NbTi [P-3m1], 2 + 2 superlattice / r²SCAN+rVV10 / V/N 17.8 Å³ per atom
ordered Al₀.₅Ga₀.₅N [R3m], 1 + 1 superlattice / r2SCAN / V/N 10.9 Å³ per atom
AuLiS [Cmcm] / PBEsol / V/N 22.2 Å³ per atom; vs measured: AuLiS (Fddd): volume = 18.69 Å³/atom (153 K, diffraction)
WMnP₂ [P6₃/mmc] / PBEsol / V/N 13.2 Å³ per atom
Ag2SnAsS4 [P1] / PBEsol / V/N 19.5 Å³ per atom
MnCoZn2 [P4/mmm] / MACE-MPA-0 (machine-learned potential) / V/N 13.1 Å³ per atom
MgCaRbCsSb₂ [Pmm2], 1 + 1 superlattice / revTPSS / V/N 39.0 Å³ per atom
ordered MgSe₀.₅S₀.₅ [Pmc2₁], 1 + 1 superlattice / PET-OMat-S (machine-learned potential) / V/N 25.0 Å³ per atom
Zr2NbVC2N2 [Pmm2], 1 + 1 superlattice / r2SCAN / V/N 11.2 Å³ per atom
SnAlBaH [P3m1] / PET-MAD-S 1.6 (machine-learned potential) / V/N 24.3 Å³ per atom
IrPdTi₂SiGe [P2₁], 2 + 2 superlattice / r2SCAN / V/N 15.0 Å³ per atom
NiRu [P4/nmm] / MACE-MPA-0 (machine-learned potential) / V/N 12.6 Å³ per atom
Sn₂Co₄MnTi [P4/nmm], 2 + 2 superlattice / r2SCAN / V/N 13.6 Å³ per atom
Sn₄Ca₄SrBa₃ [Pm] / r2SCAN / V/N 37.4 Å³ per atom
Pd₂CaGeSi [I4mm] / HSE06 / V/N 18.1 Å³ per atom
Al₂ZnMg₂ [P2/m] / HSE06 (remark: doubtful) / V/N 18.7 Å³ per atom